{"formula": "rhombohedral BiAlO₃", "xc": "AM05", "calculated band gap [eV]": 2.92}
{"formula": "MoB3", "sg": "R-3m", "xc": "WC", "calculated band gap [eV]": 0.00}
{"formula": "WNi", "sg": "Cmcm", "xc": "HSE06", "calculated band gap [eV]": 0.00}
{"formula": "Cu3Sn", "sg": "I4/mmm", "xc": "HSE12", "calculated band gap [eV]": 0.00, "experimental value": "Cu3Sn (Cmcm): band gap = 0 eV (metallic, no gap)"}